Simulation summary

Within DFT (PBEsol), BaAu₂HfTe₄ (barium gold hafnium telluride) (#23) is found to have a formation enthalpy of -0.6 eV/atom. B3AlP3As (Pmm2) was studied in r2SCAN meta-GGA, where its K_0 equals 135 GPa. Co3AgCu2Au2 (R3m) was studied in DFT (PBEsol), where its volume equals 13 Å^3/atom. Within HSE06 hybrid DFT, Ag₂MgSiTe₄ (#121) (-0.5% uniaxial deformation along [110]) is found to have a conduction-band effective mass of 0.16 m_0. Within rev-vdW-DF2, ordered W₀.₇₅Mo₀.₂₅S₂ (#44) (remark: doubtful) is found to have a conduction-band effective mass of 0.58 m_0. ordered In₀.₁₂₅Ga₀.₈₇₅Se₀.₆₂₅S₀.₃₇₅ (#156) (4.5 GPa) was studied in PBE0, where its theoretical minimum direct band gap equals 2.529 eV. Within r²SCAN+rVV10, the Sr-Au-In compound Sr₄AuIn₃ (#25) is found to have a theoretical band gap E_g of 0.0 eV. Within PET-OMat-S (machine-learned potential), PdFe8Pt (Cmmm) (remark: without LO-TO splitting) is found to have a highest optical phonon frequency at Γ of 284 1/cm. the Au-In compound Au₄In (#74) was studied in DFT (PBEsol), where its near-Fermi-level density of states (DOS, window half-width ≈ 0.2 eV) equals 0.302 states/eV per atom. MgHg3Te4 (P-43m) was studied in MACE-MPA-0 (machine-learned potential), where its volume equals 36 Å^3/atom. Within DFT (PBEsol), V4HfSiN2 (P-6m2) is found to have a near-Fermi-level density of states (DOS, window half-width ≈ 0.2 eV) of 0.868 states/eV per atom. ordered Hf₀.₅Ti₀.₅TaO₄ (#10) (5 GPa) was studied in DFT (PBEsol), where its net magnetic moment μ equals 0.1 μB/atom. PbMnCdF₆ (lead manganese cadmium fluoride) (#149) was studied in PET-OMat-S (machine-learned potential) (remark: without LO-TO splitting), where its highest optical phonon frequency at Γ equals 387 1/cm. ordered TaRuSi₀.₅Ge₀.₅ (#6) was studied in r²SCAN+rVV10, where its near-Fermi-level density of states (DOS, window half-width ≈ 0.2 eV) equals 0.679 states/eV per atom. Within DFT (PBEsol), Hf₂TiCrN₄ (hafnium titanium chromium nitride) (#25) is found to have a longest N–neighbour distance in the first coordination sphere of 2.250 angstrom. Within DFT (PBEsol), LaZrAs₂ (lanthanum zirconium arsenide) (#166) is found to have a near-Fermi-level density of states (DOS, window half-width ≈ 0.2 eV) of 0.443 states/eV per atom and a ⟨v_F⟩ of 5.500 10⁵ m/s. Cu₂TiTe₃ (copper titanium telluride) (#11) was studied in rev-vdW-DF2, where its unit-cell edge length a equals 7.533 angstrom, its unit-cell parameter b equals 3.828 angstrom, its c-axis lattice parameter equals 10.34 angstrom, its crystallographic density D_x equals 6.431 g/cm3, its average nearest-neighbor distance equals 2.610 angstrom and its lattice angle β of the conventional cell equals 105.0 °. Within HSEsol, the Ti-Co-Cu compound Ti₃Co₂Cu (#123) ([001], [100] shear strain component = +2.25%) is found to have a near-Fermi-level density of states (DOS, window half-width ≈ 0.2 eV) of 0.841 states/eV per atom, an E_strain of 1.091 meV atom⁻¹ and a tangential stress of 1.193 GPa. Within SevenNet-0 (machine-learned potential), ordered In₀.₅Ga₀.₅P₀.₇₅Sb₀.₂₅ (#8) (remark: without LO-TO splitting) is found to have a highest optical phonon frequency at Γ of 316 1/cm. Within r2SCAN meta-GGA, Nb5Cu (P4/mmm) is found to have a near-Fermi-level density of states (DOS, window half-width ≈ 0.2 eV) of 0.956 states/eV per atom. Within r2SCAN meta-GGA, monoclinic silver carbonate (-0.75% uniaxial deformation along [100]) is found to have a unit-cell edge length a of 3.150 angstrom, a unit-cell parameter b of 9.661 angstrom, a c-axis lattice parameter of 4.922 angstrom, a crystallographic density D_x of 6.125 g/cm3, an average nearest-neighbor distance of 1.600 angstrom and a shortest C–X distance (X in the first shell) of 1.288 angstrom. Experimentally, Ag2CO3 (P21/m) has a = 4.852, b = 9.549, c = 3.254 Å (295 K, synchrotron X-ray powder diffraction, on the paper's own axes). Experimentally, unstrained Ag2CO3 (monoclinic, P21/m) has a density of 6.077 g/cm³ (293 K). Within DD-PBE0, C₅FeO₅ (#15) (1.5 GPa) is found to have a theoretical band gap E_g of 6.5 eV. TiRhPdGa (F-43m) was studied in PBEsol+DMFT, where its largest screened d-shell local moment in the paramagnetic phase equals 0.155 Bohr magnetons, its largest instantaneous d-shell moment m_inst equals 1.545 Bohr magnetons and its mass enhancement m*/m equals 1.144. Within HSE06 hybrid DFT, Mg₂BeSeTe₂ (#44) (-2.4% isotropic strain within the (010) plane) is found to have an optical absorption threshold at 10 per micron of 4.337 eV, a R(589 nm) of 17.59 %, a refractive index at a wavelength of 589 nm of 2.444, a 589 nm extinction coefficient of 0.000, a refractive index at a wavelength of 193 nm of 2.564 and a 193 nm extinction coefficient of 2.532.